Computed values

orthorhombic zinc germanium nitride [Pna2₁] by vdW-DF-cx => calculated electronic band gap 1.82 eV [experiment: band gap = 3.4 eV (direct)]
monoclinic Ga2S3 [Cc] by BLYP => calculated electronic band gap 1.36 eV [experiment: band gap = 3.2 eV]
magnesite (magnesium carbonate) [R-3c] by BLYP => high-frequency dielectric constant 2.72
MgS [F-43m], on the r2SCAN structure by HISS => calculated electronic band gap 5.09 eV
zircon-type thulium phosphate by optB86b-vdW => B_0 158 GPa [experiment: bulk modulus = 135 GPa (zircon, high-pressure powder XRD)]
C15 LuRh2 [Fd-3m] by revPBE => atomic volume 17.7 Å^3/atom [experiment: volume = 16.99 Å³/atom (diffraction)]
BaEu₂ZnO₅ [Pnma] by PBE0 => calculated electronic band gap 3.93 eV
Ce₁₅B₈N₂₅ [R-3c] by DFT-PBEsol => lattice parameter along the a axis 13.952 Å, lattice constant c 20.646 Å [experiment: a = 14.5, c = 21.155 Å (diffraction)]
alpha-strontium by r²SCAN+D3 => lattice parameter along the a axis 6.072 Å [experiment: a = 6.08 Å (fcc, 298 K)]
CeAl₂ (cerium dialuminide) [Fd-3m] by revPBE+D3 => E_form -0.42 eV/atom [experiment: formation enthalpy = -150 kJ/mol (give or take 0.021, at 300 K, by direct isoperibol calorimetry)]
half-Heusler HfCoSb [F-43m] by DFT (r2SCAN) => crystal cohesive energy 5.25 eV/atom
GdAs (gadolinium arsenide) [Fm-3m] by vdW-DF3-opt2 => magnetic moment per atom 3.50 μB/atom